First-principles data

1. Ga3AlAs2Sb2 (Pmm2): r²SCAN (remark: without LO-TO splitting) highest zone-center phonon 355 cm⁻¹
2. Hf2SiC (No. 194): GGA-PBEsol volume 15.1 Å³ per atom
3. SrNb2Cu2 (I4/mmm): r²SCAN density of states within about 0.2 eV of the Fermi level 0.989 states/eV per atom
4. AgCd2InS4 (No. 121): r²SCAN density 4.778 g/cm³, mean distance to the nearest neighbour 2.505 Å, lattice constant a 5.893 Å, lattice constant c 11.52 Å, mean distance from the Cd site to its 4 nearest neighbours 2.546 Å
5. 1T-titanium diselenide, under +3% shear between [1-100] and [0001]: r²SCAN calculated band gap 0.00 eV; vs lab value: unstrained TiSe2 (1T, normal state (1x1x1), P-3m1): band gap = 0.08 eV (300 K, ARPES)
6. Al4GaN3O3 (No. 25): HSE bulk modulus 133 GPa
7. hcp gold, uniaxial strain ∥ [11-20]: -0.5%: HSE (remark: doubtful: the k-mesh, or the interpolation on it, may be too coarse) lowest optical phonon at the zone centre (negative if imaginary) 46.01 cm⁻¹
8. Sn8GeSi (I-4): GGA-PBEsol calculated band gap 0.00 eV
9. CdPSeS2 (No. 12): DFT-LDA (remark: without LO-TO splitting) highest zone-center phonon 559 cm⁻¹
10. Nb2WZn (P4/mmm): r²SCAN volume 16.5 Å³ per atom
11. Rb2ScGaBr6 (R-3): WC calculated band gap 2.35 eV
12. SrW2O6 (C2/m), -1.5% biaxial strain in the (001) plane, other dimensions held: HISS+SOC (remark: without LO-TO splitting) highest zone-center phonon 836 cm⁻¹
13. LiGaSTe (No. 9): HSE (remark: without LO-TO splitting) highest zone-center phonon 363 cm⁻¹
14. ζ′-Au5Sn, under an applied pressure of 10 GPa: HSE calculated band gap 0.00 eV; vs lab value: Au5Sn (R32) at ambient pressure: band gap = 0 eV (a metal, no gap)
15. Ru2Rh (No. 187): vdW-DF3-opt1 formation energy 0.00 eV per atom
16. AgMgRhH6 (F-43m), on the lattice of NaMgRhH6: r²SCAN (remark: without LO-TO splitting) highest zone-center phonon 2009 cm⁻¹
17. Ti5Pd (No. 65): EAM (force field) shear modulus (Hill average) 29.73 GPa, Young's modulus (Hill average) 82.69 GPa, Poisson's ratio (Hill average) 0.391, longitudinal speed of sound in a polycrystal 5.507 km/s, transverse speed of sound in a polycrystal 2.333 km/s, elastic Debye temperature 302.4 K
18. Ru2Ni3Ag (No. 123): r2SCAN-L volume 12.9 Å³ per atom
19. Au2CrO2 (No. 164), (0001) plane strained biaxially by +1%: HISS (remark: doubtful: the k-mesh, or the interpolation on it, may be too coarse) magnetic moment 0.60 μB per atom
20. MgHgSn2As3P (No. 1), (001) plane strained biaxially by +2.25%: HSE calculated smallest direct gap 0.484 eV, energy relative to the unstrained cell 6.187 meV/atom, mean in-plane stress, positive in tension 1.596 GPa
21. Ti2Bi5Se12 (No. 12): r²SCAN density 6.594 g/cm³, mean distance to the nearest neighbour 2.703 Å, lattice constant a 16.29 Å, lattice constant b 7.426 Å, lattice constant c 9.012 Å, β of the conventional cell 105.2 °
22. FePt5 (No. 65): HISS volume 14.8 Å³ per atom
23. Sb2O2Se (I4/mmm): BEEF-vdW lowest optical phonon at the zone centre (negative if imaginary) -96.98 cm⁻¹
24. CaCu2P2 (No. 139): r2SCAN+rVV10 density of states within about 0.2 eV of the Fermi level 0.271 states/eV per atom
25. Hf4ZrTiSn2 (No. 139): PET-OMat-S (machine-learned potential) elastic Debye temperature 207.8 K
26. Sr2Au (No. 225): PET-OMAD-S (machine-learned potential) bulk modulus 26 GPa
27. BaB2PbO6 (No. 148), (10-10) plane strained biaxially by +2%: GGA-PBEsol (remark: without LO-TO splitting) highest zone-center phonon 1192 cm⁻¹
28. SrAu2GaSn (No. 44): HSE03 (remark: without LO-TO splitting) highest zone-center phonon 206 cm⁻¹
29. VCrPt4 (Pmmm), -1.5% uniaxial strain along [010]: HSE (remark: doubtful: the cells may be in different spin or electronic states, so their differences needn't come from the stated change) largest spin moment on one atom 3.369 μB, energy relative to the unstrained cell 1.184 meV/atom, uniaxial stress, positive in tension -1.661 GPa
30. Mg2Cd2ZnTe5 (I-4m2): PET-MAD-S 1.6 (machine-learned potential) (remark: without LO-TO splitting) highest zone-center phonon 292 cm⁻¹
31. rock-salt ZnO (Fm-3m), +3.6% shear strain between [110] and [001]: GGA-PBEsol lowest optical phonon at the zone centre (negative if imaginary) 231.9 cm⁻¹
32. Se4O9 (No. 148), (0001) plane strained biaxially by -2%: r2SCAN+D3(BJ) volume 12.2 Å³ per atom